With GGA-PBEsol, we obtain for Ga4N3P (Pm) a calculated E_gap of 0.0 eV. Calculations on wolframite-type MgMoO4 (P2/c) with r2SCAN+rVV10 yield a formation energy from the elements of -2.5 eV per atom. Measurements on MgMoO4 (C2/m) find a formation enthalpy of -329.9 kcal/mol, or -2.384 eV/atom (298 K). Calculations on PtNiSi (P4_2/mmc, tetragonal) with r²SCAN yield a lowest ω_opt(Γ) (< 0 if imaginary) of 110.0 cm⁻¹, a phonon-limited basal-plane resistivity at 300 K of 8.567 uOhm cm, a phonon-limited electrical resistivity ρ_c at 300 K of 5.936 uOhm cm, a dimensionless electron–phonon coupling λ_el-ph of 0.282 and an electronic mean free path at T = 300 K of 19.25 nm. In experiments on PtNiSi (P-62m), the resistivity is 273 μΩ cm (polycrystal, 300 K, four-probe). With r²SCAN, we obtain for LiNaMoSe4 (I-4) (remark: without LO-TO splitting) a maximum zone-center phonon frequency (no LO-TO splitting) of 350 cm⁻¹. With HSE, we obtain for La2Ge2Se (R-3m, rhombohedral) (8 GPa) a V/N of 23 Å3/atom. Calculations on NbMo (Imma, orthorhombic) with AM05 yield a formation energy from the elements of -0.1 eV per atom. Calculations on 2H-tungsten disulfide (P6_3/mmc, hexagonal) (-4.5% axial strain along [1-100] at fixed cross-section) with GFN1-xTB (tight binding) (remark: doubtful: it relaxed to a cell whose proportions differ from the given one's by over 8%) yield an E(ε) − E(0) of 24.78 meV per atom and a uniaxial stress (tension positive) of -10.95 GPa. With PET-OMAD-S (machine-learned potential), we obtain for AgAuSn (R-3m) a lowest ω_opt(Γ) (< 0 if imaginary) of 34.62 cm⁻¹.